First-principles data

DFT (r2SCAN) predicts that tetragonal lithium calcium orthosilicate [I-42m, tetragonal] has a bulk modulus of 103 GPa.
DFT (r2SCAN) predicts that cubic Co3Ru [Fm-3m, cubic] has a bulk modulus of 221 GPa.
DFT (r2SCAN) predicts that monoclinic Nd2ZnPtO6 [P2_1/c, monoclinic] has a bulk modulus of 178 GPa.
r²SCAN+D4 predicts that Nb2Te [C2/m] has a bulk modulus of 120 GPa.
r²SCAN+U predicts that trigonal BaNiTeO6 [P312, trigonal] has a bulk modulus of 106 GPa.
r²SCAN+rVV10 gives Cs2(SH)I [P21/m] a bulk modulus of 15 GPa.
r²SCAN+U gives orthorhombic Ni5HfO4(BO3)2 [Pnma, orthorhombic] a bulk modulus of 179 GPa.
DFT (r2SCAN) predicts that orthorhombic Zn2GeSiN4 [Pmn2_1, orthorhombic] has a bulk modulus of 201 GPa.
In the lab, NiSi (Pnma) shows a bulk modulus of 165 GPa (powder, 300 K, synchrotron X-ray diffraction in a diamond anvil cell). r²SCAN+rVV10 gives MnP-type nickel monosilicide a bulk modulus of 185 GPa.
r²SCAN+U+rVV10 gives Ruddlesden-Popper distrontium titanate [I4/mmm, tetragonal] a bulk modulus of 143 GPa.
DFT (r2SCAN) gives Er2Cu3Si [Pmm2] a bulk modulus of 98 GPa.
DFT (r2SCAN) predicts that tetragonal Ti2NbSi [P4_2/n, tetragonal] has a bulk modulus of 145 GPa.